W<sub>2</sub>S<sub>3</sub>Se in #156, phosphorus atom occupying a selenium lattice site, 1 in 4 by r2SCAN (remark: doubtful: it includes the strain energy of another functional's geometry) -> substitution energy 1.34 eV
TiCu8 in I4/mmm, (110) surface, 10.9 Å film by LDA (remark: doubtful: it includes the strain energy of another functional's geometry) -> surface energy 1.76 J/m²
Ga<sub>4</sub>In<sub>3</sub>PAs<sub>6</sub> in #8 by PBEsol+D3(BJ) (remark: doubtful: it includes the strain energy of another functional's geometry) -> formation energy -0.20 eV per atom
GaIn<sub>4</sub>Sc<sub>5</sub> in #123, (101) surface plane, 9.4 Å film by r²SCAN+SOC (remark: doubtful) -> density of states within about 0.2 eV of the Fermi level 0.834 states/eV per atom
Ca2Y3S6 in C2/m, N substituting for S (site 2 of 2), 1 in 18 by r²SCAN+SOC (remark: doubtful: it includes the strain energy of another functional's geometry) -> substitution energy 1.63 eV
W<sub>5</sub>Nb<sub>2</sub>C<sub>2</sub>N<sub>5</sub> in #187 by HSE06 (remark: doubtful: it includes the strain energy of another functional's geometry) -> formation energy -0.53 eV per atom
BaCu2Al3 in Cmcm, neutral Ba vacancy, 24-atom cell, from the pure elements by PET-OMat-S (machine-learned potential) -> formation energy 1.97 eV
WSSe in #51 by HSE12s -> calculated band gap 1.35 eV; vs lab value: WSSe (P3m1): optical gap 1.89 eV (film, 1 layer, 4 K, reflectance contrast and photoluminescence)
Sr<sub>2</sub>AsCl in #166 by LDA -> volume 28.9 Å³ per atom
Y2Sc4O9 in Cm, S substituting for O (site 7 of 9), 3.7% S by HSE06 -> calculated widest gap near the Fermi level 4.323 eV, calculated gap between filled and empty levels 4.323 eV
NaCl-type mercuric sulfide by HSE06 -> calculated band gap 0.00 eV; vs lab value: HgS (cinnabar (alpha), P3121): band gap 2.1 eV (direct)
GaBN<sub>2</sub> in #38 by r²SCAN+rVV10 -> density 4.114 g/cm³, mean distance to the nearest neighbour 1.557 Å, lattice constant a 6.240 Å, lattice constant b 8.539 Å, lattice constant c 4.934 Å, mean distance from B to its 3 nearest neighbours 1.488 Å
Zn<sub>2</sub>Cd<sub>2</sub>MgO<sub>5</sub> in #119 by r2SCAN -> lattice constant a 3.339 Å, lattice constant c 24.11 Å
SnP2O6F2 in P-3, sheet, 2 layers by rev-vdW-DF2 -> electron affinity 4.47 eV
PdRhHf<sub>4</sub> in #65, (010) surface plane, 10.5 Å film by HSE06 (remark: doubtful: it includes the strain energy of another functional's geometry) -> surface energy 2.58 J/m²
SnMg<sub>2</sub>SiN<sub>4</sub> in #4, neutral magnesium vacancy (site 2 of 2), 32-atom cell by HSE06 -> mean outward shift of the defect site's first shell of neighbours 0.120 Å, largest shift of a host atom 0.204 Å
KScSe2 in R-3m, (11-20) surface, 3.9 Å film by PBEsol -> electron affinity 2.86 eV
MoW<sub>2</sub>Ta in #47, neutral tungsten vacancy (next to 4 Mo and 4 W), 32-atom cell, from the pure elements by LAK (remark: doubtful: it includes the strain energy of another functional's geometry) -> formation energy 4.61 eV
Bi<sub>2</sub>InCu<sub>2</sub>Se<sub>2</sub>O<sub>4</sub> in #139, tin atom occupying a bismuth lattice site, 1 in 8 by rVV10 -> substitution energy 0.02 eV
Y<sub>2</sub>O<sub>2</sub>BrI in #99, 2D form, 2 layers by r²SCAN+D3(BJ)-ATM -> electron effective mass 2.54 electron masses
chalcopyrite cadmium tin arsenide, gallium atom occupying a tin lattice site, 1 in 8 by r2SCAN -> substitution energy 0.08 eV
GaSc<sub>3</sub>O in #63, (110) surface plane, 12.7 Å film by HISS -> calculated band gap 0.00 eV
Pb<sub>3</sub>SeTe<sub>2</sub> in #129 by r2SCAN -> calculated band gap 0.78 eV
Cu2ZnGa2Se3S2 in Cm by rSCAN -> median energy of the optical transitions 5.095 eV
Ga<sub>4</sub>Ag<sub>8</sub>Sr in #12, neutral silver vacancy (14-fold site), 26-atom cell, from the pure elements by rev-vdW-DF2 (remark: doubtful: it includes the strain energy of another functional's geometry) -> formation energy 0.57 eV
InGa2AlAs4 in Pmm2, neutral Ga vacancy (site 1 of 2), 32-atom cell, from the pure elements by HSE06 (remark: doubtful: it includes the strain energy of another functional's geometry) -> formation energy 4.37 eV
GeSi<sub>2</sub> in #141, (110) surface plane, 5.5 Å film, hydrogen-capped by HSE06 (remark: doubtful: the cells may differ in a second way, such as a distortion that only some of them made, so their differences needn't come from the stated change) -> ionization energy 5.69 eV
YLa<sub>2</sub>SbP in #26 by PET-OMAD-S (machine-learned potential) -> transverse speed of sound in a polycrystal 2.053 km/s, elastic Debye temperature 226.2 K
Ga<sub>3</sub>Rh<sub>2</sub>Ru in #164, (10-10) surface plane, 11.0 Å film by r2SCAN -> density of states within about 0.2 eV of the Fermi level 0.431 states/eV per atom
SnPd<sub>5</sub>Se<sub>2</sub> in #139, 2D form, 1 layer by rVV10 -> work function 4.96 eV
Cr15Sb in Immm, close pair by r²SCAN+rVV10 (remark: doubtful: it includes the strain energy of another functional's geometry) -> interaction energy of the pair (negative for attraction) 0.805 eV
MgCdI4 in P2/m, sheet, 1 layer by r²SCAN+D3(BJ) -> formation energy -1.15 eV per atom